MgZnSe2 in No. 160 / GGA-PBEsol / C13: 35.75 GPa / C33: 97.07 GPa / C44: 15.97 GPa / Voigt-Reuss-Hill Poisson ratio ν_VRH: 0.339 / vL (polycrystal): 4.394 km s⁻¹ / shear sound speed (polycrystalline): 2.171 km s⁻¹
TiTaN2 in No. 164 / GGA-PBE / C13: 160.7 GPa / C33: 666.7 GPa / C44: 192.5 GPa / Voigt-Reuss-Hill Poisson ratio ν_VRH: 0.220 / vL (polycrystal): 7.360 km s⁻¹ / shear sound speed (polycrystalline): 4.411 km s⁻¹
Al3As2Sb in No. 156 / GGA-PBEsol / C13: 34.74 GPa / C33: 127.0 GPa / C44: 30.59 GPa / Voigt-Reuss-Hill Poisson ratio ν_VRH: 0.271 / hardness (Vickers, empirical estimate): 5.274 GPa / vL (polycrystal): 5.327 km s⁻¹
Be2Zn3Se2Te3 in No. 160 / GGA-PBE / C13: 28.41 GPa / C33: 111.5 GPa / C44: 24.66 GPa / Voigt-Reuss-Hill Poisson ratio ν_VRH: 0.274 / vL (polycrystal): 4.173 km s⁻¹ / shear sound speed (polycrystalline): 2.329 km s⁻¹
CuAu-ordered CuInS2 in P-4m2 / r²SCAN / C13: 62.41 GPa / C33: 94.47 GPa / C44: 36.73 GPa / Voigt-Reuss-Hill Poisson ratio ν_VRH: 0.337 / vL (polycrystal): 4.826 km s⁻¹ / shear sound speed (polycrystalline): 2.393 km s⁻¹
alpha-Ti in P63/mmc / optB88-vdW / C13: 82.57 GPa / C33: 191.0 GPa / C44: 38.93 GPa / Voigt-Reuss-Hill Poisson ratio ν_VRH: 0.336 / vL (polycrystal): 6.097 km s⁻¹ / shear sound speed (polycrystalline): 3.030 km s⁻¹; vs expt.: C13 69 GPa (hcp, single crystal, 298 K), C33 181 GPa (hcp alpha, single crystal, ultrasonic), C44 46.7 GPa (hcp, single crystal, 298 K), Poisson's ratio 0.308 (298 K, ultrasonic sound velocities), longitudinal speed of sound 6.1 km/s (isotropic), transverse speed of sound 3.19 km/s (polycrystal)
HfTaC2 in No. 123 / rev-vdW-DF2 / C13: 119.2 GPa / C33: 655.2 GPa / C44: 196.9 GPa / Voigt-Reuss-Hill Poisson ratio ν_VRH: 0.201 / vL (polycrystal): 6.544 km s⁻¹ / shear sound speed (polycrystalline): 4.002 km s⁻¹
HgZnS2 in No. 156 / GGA-PBEsol / C13: 47.82 GPa / C33: 127.8 GPa / C44: 19.80 GPa / Voigt-Reuss-Hill Poisson ratio ν_VRH: 0.349 / vL (polycrystal): 3.947 km s⁻¹ / shear sound speed (polycrystalline): 1.901 km s⁻¹
Mg2CdHg2Te5 in No. 119 / LDA / C13: 37.27 GPa / C33: 51.63 GPa / C44: 19.16 GPa / Voigt-Reuss-Hill Poisson ratio ν_VRH: 0.355 / vL (polycrystal): 3.192 km s⁻¹ / shear sound speed (polycrystalline): 1.511 km s⁻¹
In2SeS in No. 160 / LDA / C13: 16.61 GPa / C33: 36.68 GPa / C44: 10.97 GPa
AlB2-type VB2 in P6/mmm / r²SCAN / C13: 123.1 GPa / C33: 513.1 GPa / C44: 234.2 GPa / Voigt-Reuss-Hill Poisson ratio ν_VRH: 0.163 / vL (polycrystal): 11.11 km s⁻¹ / shear sound speed (polycrystalline): 7.046 km s⁻¹
SiSSe in No. 156, at the lattice parameters of GeSSe / LDA / C13: 9.54 GPa / C33: 29.13 GPa / C44: 15.13 GPa / Voigt-Reuss-Hill Poisson ratio ν_VRH: 0.180